DFT results

[LDA] Sc3V3Tl2C2 in No. 115, Au substitutional on Tl (Au_Tl) (next to 8 Sc and 4 V), 25% Au doping: mean density of states in a window of roughly ±0.4 eV centred on E_F = 0.769 states/eV per atom, spin polarisation in the vicinity of the Fermi level = 5.96 %, total magnetization of the cell = 4.845 Bohr magnetons, largest atomic spin magnetic moment = 0.872 Bohr magnetons
[GGA-PBE] SnPb2S3(110) surface in No. 139, 11.9 Å thick film: calculated smallest direct gap = 1.165 eV
[WC] Ti2CN in R-3m, (11-20) surface, 9.1 Å film (remark: doubtful: it includes the strain energy of another functional's geometry): surface energy γ = 3.59 J/m^2
[MACE-MPA-0 (machine-learned potential)] AlN in Fm-3m, (001) surface, 10.1 Å film: surface energy γ = 1.27 J/m^2
[r2SCAN+rVV10] SbSI in Pnma, neutral S interstitial, 24-atom cell: calculated largest spacing between adjacent energy levels near the Fermi level = 1.287 eV, calculated gap between the highest occupied and lowest unoccupied levels = 1.287 eV [experiment: undoped SbSI (Pnma): band gap = 1.88 eV]
[LAK] Ti6BSi2 in No. 189: mean density of states in a window of roughly ±0.4 eV centred on E_F = 0.588 states/eV per atom
[WC] TaNbW2S8, two-dimensional (2D) nanosheet: mean density of states in a window of roughly ±0.4 eV centred on E_F = 0.422 states/eV per atom
[GGA-PBE] GaInAsSb in No. 25: length of lattice vector a = 4.362 Å, b-axis length = 4.399 Å, c lattice constant = 6.227 Å
[RPBE] Ag2Al3(001) surface in No. 12, 15.0 Å thick film: mean density of states in a window of roughly ±0.2 eV centred on E_F = 0.401 states/eV per atom
[PET-OMat-S (machine-learned potential)] Co2NiSi6 in No. 164: V/N = 12.9 Å3/atom
[LDA] YSc2In2N5 in No. 44: E_form = -1.26 eV per atom
[GGA-PBE] ordered FeSe0.5Te0.5(11-20) surface in No. 187, 3.9 Å thick film: work function φ = 4.15 eV
[GGA-PBEsol] CaHgF2I2(11-20) surface in No. 166, 5.9 Å thick film: surface energy γ = 0.15 J/m^2
[PW91] Mg6HgSn in No. 123, Ga substitutional on Sn (GaSn), site fraction 1/4 (remark: doubtful: it includes the strain energy of another functional's geometry): energy of substitution = 0.19 eV
[PBE+D3(BJ)] GaSb(110) surface, 13.0 Å thick film: ionisation energy = 4.47 eV [experiment: ionisation energy = 4.91 eV ((110) face)]
[GGA-PBEsol] PtAgCuZn, thin (110)-oriented layer, ca. 9 Å thick, in the ordered crystal's own setting: work function φ = 4.95 eV